When SrMg2As2 (P-3m1) is calculated with HSEsol, the calculated VBM–CBM gap is 1.88 eV.
We ran DFT (PBE) on cubic Ni<sub>2</sub>Hf (Fd-3m) (constrained to the HfW<sub>2</sub> lattice) and found that its maximum local spin moment is 0.000 μ_B.
We ran WC on cubic InCu<sub>2</sub>Ti (Fm-3m) (constrained to the TiCu<sub>2</sub>Al lattice) and found that its DOS within ~0.2 eV of E<sub>F</sub> is 0.425 states/eV per atom and its mean Fermi velocity ⟨v<sub>F</sub>⟩ is 4.906 10⁵ m/s.
When hcp Cd (strained +4.5% in shear between [0001] and [11-20]) is calculated with PET-OMat-S (machine-learned potential), the total energy per atom referenced to zero strain is 0.964 meV atom⁻¹ and the shear stress τ is 0.257 GPa.
We ran PET-OMat-S (machine-learned potential) on H-phase Ti<sub>2</sub>CS (+1% isotropic strain within the (0001) plane) and found that its total energy per atom referenced to zero strain is 2.750 meV atom⁻¹ and its half-trace of the in-plane stress tensor (compression negative) is 3.430 GPa.
When D022 Al<sub>3</sub>Ta is calculated with PET-OMAD-S (machine-learned potential), the bulk modulus B is 125 GPa.
Measurements on unstrained AlAs (F-43m) find an electron mobility of 294 cm²/(V s) (295 K, Hall mobility) and a hole mobility of 105 cm²/(V s) (300 K). We ran PBEsol on HSE06 bands+SOC on zincblende AlAs (F-43m) (uniaxial [001] strain of -0.5%) and found that its isotropically averaged electron mobility μ<sub>e</sub> at room temperature is 462.8 cm2/V·s, its electron mobility parallel to the applied stress at room temperature is 318.1 cm2/V·s, its average electron mobility perpendicular to the stress at room temperature is 535.2 cm2/V·s, its one-third of the trace of the hole mobility tensor at room temperature is 191.7 cm2/V·s, its hole mobility along the stress direction at room temperature is 199.2 cm2/V·s and its mean hole mobility transverse to the applied stress at room temperature is 188.0 cm2/V·s.
When tetragonal ordered Ga<sub>0.5</sub>Al<sub>0.5</sub>Sb (P-4m2) ((001)-plane biaxial strain: +2.4%, cell clamped out of plane) is calculated with r2SCAN meta-GGA, the hole effective mass (harmonic mean over directions) is 0.096 mₑ, the total energy per atom referenced to zero strain is 12.19 meV atom⁻¹ and the half-trace of the in-plane stress tensor (compression negative) is 2.680 GPa.
In experiments on unstrained ZnGeN2 (Pna21), the band gap is 3.42 eV (powder). When rhombohedral ZnGeN<sub>2</sub> (R-3m) ((0001)-plane biaxial strain: +2.4%, cell clamped out of plane) is calculated with DFT (PBE), the calculated minimum direct band gap is 0.941 eV.
We ran DFT (PBEsol) on trigonal B<sub>2</sub>NP (P3m1) and found that its a-axis lattice constant is 2.876 Å, its length of lattice vector c is 4.853 Å, its ρ is 3.181 g/cm3, its mean nearest-neighbour (NN) spacing is 1.689 Å, its d<sub>min</sub>(B–first shell) is 1.591 Å and its maximum first-shell B–neighbour separation r<sub>max</sub> is 1.730 Å.
As measured, C (Fd-3m) at ambient pressure has a volume of 5.67 Å³/atom (313 K, diffraction). We ran DFT-LDA on rhombohedral C (R-3m) (pressure: 2 GPa) and found that its mean atomic volume is 8.5 Å3/atom.
Experimentally, Sn (α (gray tin), Fd-3m) at ambient pressure has a band gap of 0.0 eV (zero-gap). When gray tin (Sn) (pressure: 6 GPa) is calculated with DFT (PBEsol), the calculated VBM–CBM gap is 0.00 eV.
When tetragonal TiH<sub>2</sub> (P4<sub>2</sub>/mnm) is calculated with r2SCAN meta-GGA, the DOS within ~0.2 eV of E<sub>F</sub> is 0.303 states/eV per atom and the ΔE vs. fluorite phase is 208.5 meV atom⁻¹.
When cubic GaAu<sub>2</sub>Hf (Fm-3m) is calculated with DFT (PBEsol), the DOS within ~0.2 eV of E<sub>F</sub> is 0.347 states/eV per atom, the mean Fermi velocity ⟨v<sub>F</sub>⟩ is 7.974 10⁵ m/s, the C<sub>11</sub> is 148.4 GPa, the C<sub>12</sub> is 152.3 GPa and the C<sub>44</sub> is 35.98 GPa.
We ran WC on zincblende BN (-2% isotropic strain within the (110) plane) and found that its m<sub>e</sub>* is 0.38 mₑ.
We ran DFT (PBEsol) on tetragonal Ge<sub>2</sub>SiC (P-4m2) (-1.5% isotropic strain within the (001) plane) and found that its transverse wave speed c<sub>T</sub> in a polycrystalline solid is 3.928 km s⁻¹ and its Debye temperature Θ<sub>D</sub> from the average sound velocity is 515.4 K.